Calculated properties

Q: What does r²SCAN+rVV10 give for K2NiF4-type Ba2ZrO4?
A: The calculated band gap is 3.61 eV.

Q: What does r²SCAN+rVV10 give for LaMg2P2 (space group P-3m1)?
A: The calculated band gap is 0.00 eV.

Q: What does hybrid DFT (HSE06) give for PbSn2O6 (space group Cm)?
A: The calculated band gap is 2.11 eV.

Q: What does hybrid DFT (HSE06) give for MgBAsO4 (space group Pnma)?
A: The calculated band gap is 5.23 eV.

Q: What does DFT (r2SCAN) give for Ga2O3 (space group P63/mmc)?
A: The calculated band gap is 2.85 eV.
As measured, Ga2O3 (β, monoclinic) has a band gap of 4.8 eV (approximate).

Task: estimate the hybrid DFT (HSE06) result for InGa3SeS3 (space group R3m).
Answer: calculated band gap 1.97 eV

Q: What does DFT (r2SCAN) give for Rb2TaSbO6 (space group Fm-3m)?
A: The calculated band gap is 2.87 eV.

Q: What does DFT (r2SCAN) give for CuP2 (space group P21/c)?
A: The calculated band gap is 1.00 eV.
As measured, it has a band gap of 1.55 eV (optical absorption edge at room temperature).

Q: What does hybrid DFT (HSE06) give for HgCd2Br6 (space group C222)?
A: The calculated band gap is 3.08 eV.

Task: estimate the GW (G0W0 from r²SCAN) result for CdSbS2Br (space group C2/m) (start: r²SCAN).
Answer: calculated band gap 2.54 eV

Q: What does hybrid DFT (HSE06) give for Cd2Sb3I (space group C2/c)?
A: The calculated band gap is 1.42 eV.

Task: estimate the hybrid DFT (HSE06) result for Rb4HgP2 (space group R-3m).
Answer: calculated band gap 1.45 eV

Task: estimate the DD-r²SCANH with spin-orbit coupling result for AsO2 (space group Pnma).
Answer: calculated band gap 7.28 eV

Q: What does hybrid DFT (HSE06) give for BaCa2F6 (space group Immm)?
A: The calculated band gap is 8.87 eV.

Q: What does hybrid DFT (HSE06) give for NaAcO2 (space group I41/amd)?
A: The calculated band gap is 3.53 eV.

Task: estimate the G0W0 with spin-orbit coupling result for RbNaTe (space group Pnma).
Answer: calculated band gap 3.67 eV

Task: estimate the hybrid DFT (HSE06) result for α-CuAlCl4.
Answer: calculated band gap 4.49 eV
Experimentally, CuAlCl4 (P-42c) has an optical gap of 4.3 eV (powder, diffuse reflectance edge).

Q: What does DFT (r2SCAN) give for Zr4RuOsSi4 (space group Cm)?
A: The calculated band gap is 0.00 eV.

Q: What does r²SCAN+rVV10 give for Sr3SnN (space group Pm-3m)?
A: The calculated band gap is 0.00 eV.

Task: estimate the hybrid DFT (HSE06) result for PbTiO3 (space group Amm2).
Answer: calculated band gap 3.20 eV

Q: What does DFT-PBEsol give for ScTiN2 (space group I41/amd)?
A: The calculated band gap is 0.00 eV.

Q: What does hybrid DFT (HSE06) give for Li3AlF6 (space group Pna21)?
A: The calculated band gap is 10.80 eV.

Task: estimate the r²SCANh result for K2HgCdSb2 (space group P-4m2).
Answer: calculated band gap 0.00 eV

Q: What does hybrid DFT (HSE06) give for Cs3Au3As2 (space group R-3m)?
A: The calculated band gap is 1.86 eV.